{"compound": "MgCd2ZnS4", "space_group": "Pm", "system": "+2.4% biaxial strain in the (001) plane", "method": "GGA-PBEsol", "remark": "without LO-TO splitting", "ω_max(Γ) [1/cm]": 320}
{"compound": "rhombohedral ZrTa3N4", "space_group": "R-3m", "system": "at 2 GPa", "method": "SCAN", "DOS near E_F (about ±0.2 eV) [states/eV per atom]": 0.397}
{"compound": "trigonal LiAgB2Si2", "space_group": "P-3m1", "system": "fixed LiCuB2Si2 cell", "method": "GGA-PBE", "mean NN distance [Å]": 2.213, "mean bond length between the Ag site and its 12 nearest neighbours [Å]": 2.831}
{"compound": "trigonal InGa2As3", "space_group": "P3m1", "method": "TPSS", "calculated bandgap energy [eV]": 0.00}
{"compound": "trigonal GeSiC2", "space_group": "P3m1", "system": "ε_biax = +1.2% in the (11-20) plane", "method": "GGA-PBEsol", "average in-plane stress (tensile positive) [GPa]": 5.895}
{"compound": "monoclinic HfZr2SiO8", "space_group": "C2/m", "system": "-1% axial strain in the [100] direction", "method": "HSE06@PBE", "calculated direct band gap [eV]": 4.471}
{"compound": "orthorhombic BiScO3", "space_group": "Pmm2", "method": "PBE+D3(BJ)", "length of lattice vector a [Å]": 3.305, "b lattice parameter [Å]": 4.051, "length of lattice vector c [Å]": 5.527, "density [g/cm3]": 6.776, "mean NN distance [Å]": 2.146}
{"compound": "NbReS4", "system": "2D sheet", "method": "GGA-PBE", "effective mass of electrons [mₑ]": 0.87}
{"compound": "CsZrCl3", "space_group": "P63/mmc", "method": "PET-OMat-S (machine-learned potential)", "V/N [Å³/atom]": 30.9}
{"compound": "InGaPAs", "space_group": "R3m", "method": "MACE-MPA-0 (machine-learned potential)", "V/N [Å³/atom]": 25.3}
{"compound": "rhombohedral CrTiCN", "space_group": "R3m", "system": "(0001) biaxial strain, ε_∥ = +2%, ε_⊥ = 0", "method": "GGA-PBEsol", "remark": "not the ground state", "DOS near E_F (about ±0.2 eV) [states/eV per atom]": 0.666, "avg. Fermi velocity v_F [10⁵ m/s]": 2.698, "near-E_F spin polarization [%]": 43.32, "maximum local spin moment [μB]": 1.925, "strain energy [meV/atom]": 11.53, "average in-plane stress (tensile positive) [GPa]": 10.88}
{"compound": "monoclinic LaYNb2O8", "space_group": "C2", "method": "DFT-LDA", "V/N [Å³/atom]": 12.5}
{"compound": "monoclinic InGa3N4", "space_group": "Cm", "system": "ε_biax = -1% in the (100) plane", "method": "HSE06@PBE", "calculated bandgap energy [eV]": 1.98, "experimental value": "InGa3N4 (alloy, P63mc): band gap = 2.55 eV (film, 105 nm, 295 K, optical transmission)"}
{"compound": "NaLiCu2O4", "space_group": "P-1", "method": "MACE-MPA-0 (machine-learned potential)", "lowest q = 0 optical phonon frequency ν_opt (minus sign if imaginary) [1/cm]": 115.5}
{"compound": "L12 PtNi3", "system": "fixed PtCu3 cell", "method": "GGA-PBEsol", "mean NN distance [Å]": 2.594, "mean bond length between the Ni site and its 12 nearest neighbours [Å]": 2.594}
{"compound": "hexagonal ZrN", "space_group": "P63/mmc", "system": "ε_biax = +2.25% in the (10-10) plane", "method": "GGA-PBE", "DOS near E_F (about ±0.2 eV) [states/eV per atom]": 0.303, "strain energy [meV/atom]": 19.00, "average in-plane stress (tensile positive) [GPa]": 10.82}
{"compound": "orthorhombic AuTe2I", "space_group": "Pmma", "system": "+3% shear deformation between [010] and [100]", "method": "r2SCAN+rVV10", "calculated bandgap energy [eV]": 0.00}
{"compound": "monoclinic Cs2Ti6V2O17", "space_group": "C2/m", "method": "PBE+U", "length of lattice vector a [Å]": 16.86, "b lattice parameter [Å]": 3.843, "length of lattice vector c [Å]": 12.12, "β (conventional cell) [deg]": 98.80}
{"compound": "orthorhombic Ga2BP3", "space_group": "Imm2", "method": "r2SCAN+D4", "remark": "without LO-TO splitting", "ω_max(Γ) [1/cm]": 699}
{"compound": "quadruple perovskite BiMn7O12", "space_group": "Cm", "method": "r2SCAN meta-GGA", "net spin moment [Bohr magnetons per atom]": 1.40}
{"compound": "tetragonal KHF2", "space_group": "I4/mcm", "system": "+0.75% axial strain in the [100] direction", "method": "GGA-PBE", "effective mass of electrons [mₑ]": 0.57}
{"compound": "hexagonal CaCdGe", "space_group": "P-62m", "system": "fixed CaCdSn cell", "method": "r2SCAN meta-GGA", "calculated bandgap energy [eV]": 0.00}
{"compound": "rhombohedral ZrNCl", "space_group": "R-3m", "method": "r2SCAN+D3(BJ)", "effective mass of electrons [mₑ]": 0.81}
{"compound": "trigonal InGa3Se3S", "space_group": "P3m1", "method": "PBE+D3(BJ)", "lowest q = 0 optical phonon frequency ν_opt (minus sign if imaginary) [1/cm]": 18.96}
{"compound": "tetragonal In3PAs2", "space_group": "I-4m2", "method": "DFT-LDA", "bulk modulus [GPa]": 64}
{"compound": "trigonal NbMoSSe3", "space_group": "P3m1", "method": "revPBE", "calculated bandgap energy [eV]": 0.00}
{"compound": "hexagonal ScI3O9", "space_group": "P63", "method": "DFT-LDA", "effective mass of electrons [mₑ]": 0.57}
{"compound": "orthorhombic B4N3P", "space_group": "Imm2", "method": "DFT-LDA", "effective mass of electrons [mₑ]": 0.32}
{"compound": "Hg3SeTe2", "space_group": "P3m1", "method": "PET-OMat-S+D3(BJ) (machine-learned potential)", "enthalpy of formation [eV/atom]": -0.10}
{"compound": "orthorhombic K3RbF4", "space_group": "Cmmm", "method": "DFT-LDA", "remark": "doubtful: it includes the strain energy of another functional's geometry", "enthalpy of formation [eV/atom]": -2.87}
{"compound": "monoclinic CaHfPd4P4", "space_group": "C2/m", "system": "+1% axial strain in the [010] direction", "method": "GGA-PBE", "distance from palladium to the furthest atom in its first coordination sphere [Å]": 3.049, "average transverse strain [%]": -0.451}
{"compound": "orthorhombic HfZrRe2Si2", "space_group": "Amm2", "system": "-2.25% axial strain in the [100] direction", "method": "GGA-PBEsol", "DOS near E_F (about ±0.4 eV) [states/eV per atom]": 0.252}